Simulation summary

According to HSE03, Zn₂NiRh (P4/mmm, #123) has a cell volume per atom of 12.7 Å³ per atom.
At the DFT (PBEsol) level, MoNbTa₄ (Amm2, #38) shows a cell volume per atom of 17.2 Å³ per atom.
According to SevenNet-0 (machine-learned potential), ordered Mg₀.₅Hg₀.₅F₂ (P4/mmm, #123) has a cell volume per atom of 12.5 Å³ per atom.
According to AM05, SrCaNI (P-3m1) has a cell volume per atom of 24.4 Å³ per atom.
According to optB88-vdW, GaIn₃PAs₃ (P3m1, #156) has a cell volume per atom of 27.6 Å³ per atom.
Measurements on SiS2 (I-42d) at ambient pressure find a volume of 21.34 Å³/atom (diffraction). According to rVV10, HP1-SiS₂ (at 4 GPa) has a cell volume per atom of 20.2 Å³ per atom.
At the DFT (r2SCAN) level, Sr4N2HBr (R-3m) shows a cell volume per atom of 22.1 Å³ per atom.
At the DFT (PBEsol) level, SnSr₆SiO₂ (Fm-3m, #225) shows a cell volume per atom of 25.6 Å³ per atom.
At the DFT (r2SCAN) level, La3CoSn (Pm-3m) (-0.8% biaxial strain in the (111) plane) shows a cell volume per atom of 29.2 Å³ per atom.
In experiments on AlNi (Pm-3m), the volume is 11.96 Å³/atom (diffraction). At the DFT (LDA) level, B2 AlNi (Pm-3m, #221) shows a cell volume per atom of 11.4 Å³ per atom.
At the optPBE-vdW level, InSn (P4/mmm) (-2% uniaxial strain along [100]) (remark: doubtful: the k-mesh, or the interpolation on it, may be too coarse) shows a cell volume per atom of 28.3 Å³ per atom.
At the DFT (PBEsol) level, HgAg₂SiOTe₃ (Cm, #8) shows a cell volume per atom of 27.4 Å³ per atom.